MgAl2O4 (Imma), neutral Mg-on-Al antisite (4-fold site), 28-atom cell; GGA-PBE (remark: doubtful: the moment doesn't fit the electron count, so bands are partly filled on this k-mesh); net spin moment of the cell: 0.500 μB; largest spin moment on one atom: 0.157 μB
CdCl2 (R-3m), isolated sheet, 2L; LAK; electron affinity: 3.8 eV
LiPd3 (Pm-3m), (1 1 1) face, 9.0 Å thick film; GGA-PBE; surface energy: 1.1 J/m²
MgSiO3 (C2/m); DFT-LDA; volume: 9 Å³ per atom [experiment: MgSiO3 (Pbca): volume 10.41 Å³/atom (diffraction)]
HfSe2 (P2_1/c), (0 0 1) face, 13.2 Å thick film; HSE06@PBE; theoretical band gap: 1.8 eV [experiment: bulk HfSe2 (phase not stated): band gap 1.13 eV (single crystal, 298 K, indirect, E perpendicular to c, optical transmission)]
SnFe3 (Fm-3m); GGA-PBEsol; energy of formation: 0.0 eV per atom
3C-SiC (F-43m), (1 1 0) face, slab thickness 4.6 Å, H-passivated; vdW-DF; ionization potential: 5.5 eV
Pt3PdSb8 (R-3); GGA-PBE; energy of formation: -0.4 eV per atom
SiO2 (P1), neutral interstitial hydrogen atom (H(i)), supercell of 24 atoms, under silicon-rich conditions; DFT-LDA (remark: doubtful: it includes the strain energy of another functional's geometry); defect formation energy: 2.3 eV
WTaSi4, thin (010)-oriented layer, approximately 8 Å in thickness, {001}-oriented with respect to the parent tetragonal axes; GGA-PBE (remark: doubtful); density of states within about 0.2 eV of the Fermi level: 0.380 states/eV per atom
CuNiCo, thin (100)-oriented layer, ~12 Å slab cut parallel to {0001} of the hexagonal parent structure, with Rh occupying the outermost Co sites; r2SCAN meta-GGA; net moment: 0.6 μB per atom
HfNbN2 (P4/mmm); SevenNet-l3i5 (machine-learned potential); volume: 11 Å³ per atom
beta-AlAgO2, (0 1 0) face, 10.3 Å thick film; HSE06@PBE; ionization potential: 7.1 eV
PdNi3SiGe3 (Pm); GGA-PBEsol; volume: 13 Å³ per atom
Bi2S3 (R-3m), isolated sheet, 1-layer slab; r²SCAN+rVV10; theoretical smallest direct gap: 1.764 eV [experiment: Bi2S3 (Pnma): smallest direct gap 1.7 eV (electrodeposited film)]
TaSe2 (P6_3/mmc), arsenic-on-selenium substitution (AsSe), substitution level 1/16; rev-vdW-DF2; density of states within about 0.4 eV of the Fermi level: 0.671 states/eV per atom
D03 NiFe3, neutral iron monovacancy (VFe) (next to 4 Fe and 4 Ni), supercell of 32 atoms, under iron-rich conditions; rSCAN (remark: doubtful: it includes the strain energy of another functional's geometry); defect formation energy: 1.6 eV
Au3Pt3Mo2 (P4mm); PET-MAD-S 1.6 (machine-learned potential); shear modulus (Hill average): 26.25 GPa; Young's modulus (Hill average): 75.36 GPa; elastic constant C11: 235.9 GPa; elastic constant C12: 194.1 GPa; elastic constant C13: 168.7 GPa; elastic constant C33: 220.9 GPa
ordered AlSb0.25As0.75 (P-42m), neutral arsenic monovacancy (VAs) (site 1 of 2), 64-atom supercell at +1.5% (001) epitaxial strain; r²SCAN+D4 (remark: doubtful: the moment doesn't fit the electron count, so bands are partly filled on this k-mesh); net spin moment of the cell: 0.752 μB; largest spin moment on one atom: 0.034 μB
TiNaRbO3 (C2/c); MACE-MPA-0 (machine-learned potential); energy of formation: -2.6 eV per atom
zinc blende Si0.5Ge0.5, (1 1 0) face, slab thickness 9.8 Å, H-passivated; HSE06@PBE; ionization potential: 4.9 eV
NiPdGeSi (Pmn2_1); GGA-PBEsol; volume: 14 Å³ per atom
loellingite FeAs2, (0 1 0) face, 17.6 Å thick film; DFT-LDA (remark: doubtful); mean distance to the nearest neighbour: 2.296 Å; distance between the film's outermost nuclei: 16.45 Å; shortest distance between two atoms: 2.210 Å
alpha′-InAg3 (Pm-3m), neutral interstitial oxygen atom (O(i)), 32-site supercell; GGA-PBE; density of states within about 0.4 eV of the Fermi level: 0.292 states/eV per atom
Zr2AlN (P63/mmc), (10-10) surface, 14.0 Å film; GGA-PBEsol; density of states within about 0.2 eV of the Fermi level: 0.590 states/eV per atom
NiRuGe2 (P2_1), (0 0 1) face, 9.5 Å thick film; GGA-PBEsol; work function: 4.6 eV
Na2AuAs (Cmcm), neutral Au vacancy, 32-atom cell; AM05; theoretical gap between filled and empty levels: 0.000 eV
rutile MgF2, neutral fluorine monovacancy (VF), supercell of 24 atoms, under magnesium-rich conditions; GGA-PBE; defect formation energy: 1.5 eV
TiTaSi2 (R-3m), (11-20) face, 7.1 Å thick film; GGA-PBEsol; density of states within about 0.2 eV of the Fermi level: 0.754 states/eV per atom
Al2CaSi2 (P-3m1); GGA-PBE; lattice constant a: 4.155 Å; lattice constant c: 7.081 Å; density: 2.356 g/cm³; mean distance to the nearest neighbour: 2.619 Å; shortest distance between two atoms: 2.514 Å [experiment: a = 4.13, c = 7.145 Å (diffraction)]
Sn2Ni2CoS2 (C2/m); r2SCAN meta-GGA; net moment: 0.2 μB per atom
Si8C5Ge3 (P-4), nitrogen-on-carbon substitution (NC) (site 4 of 4), substitution level 1/10; GGA-PBEsol (remark: doubtful); substitution energy: -0.5 eV